## Be2Hg2STe3 [Pmm2]
DFT (r2SCAN) results
average volume per atom: 26.2 Å³ per atom

## GaGeTe [C2/m]
rVV10 results
remark: doubtful: it relaxed to a cell whose proportions differ from the given one's by over 8%
average volume per atom: 29.2 Å³ per atom

## GaBr2 [C2/m]
r2SCAN+D3(BJ) results
average volume per atom: 32.1 Å³ per atom

## B2 PdAl
DFT (PBEsol) results
average volume per atom: 14.1 Å³ per atom

## C49 ZrSi2, (001) plane strained biaxially by -1%
r2SCAN+rVV10 results
average volume per atom: 16.4 Å³ per atom
measured: unstrained ZrSi2 (Cmcm): volume 16.71 Å³/atom (diffraction)

## Ag1 Al1 Pt1 Ru1 [F-43m]
WC results
average volume per atom: 14.7 Å³ per atom

## Cd1 Mg1 Se2 [R3m]
DFT (r2SCAN) results
average volume per atom: 27.5 Å³ per atom

## Cu2 Hg1 Se2 Te2 Zr1 [Fmm2], (100) plane strained biaxially by -1%
Hartree-Fock results
average volume per atom: 32.4 Å³ per atom

## Al2GeS [I-42d], -1.5% biaxial strain in the (110) plane
DFT (r2SCAN) results
average volume per atom: 21.4 Å³ per atom

## Ag1 Cd2 Ga1 Se4 [I-42m]
DFT (r2SCAN) results
average volume per atom: 26.9 Å³ per atom

## MgVSi [P4/nmm], at 4 GPa
hybrid DFT (HSE06) results
average volume per atom: 15.5 Å³ per atom

## MnGa4 [Im-3m], +1% biaxial strain in the (111) plane
DFT (r2SCAN) results
average volume per atom: 17.6 Å³ per atom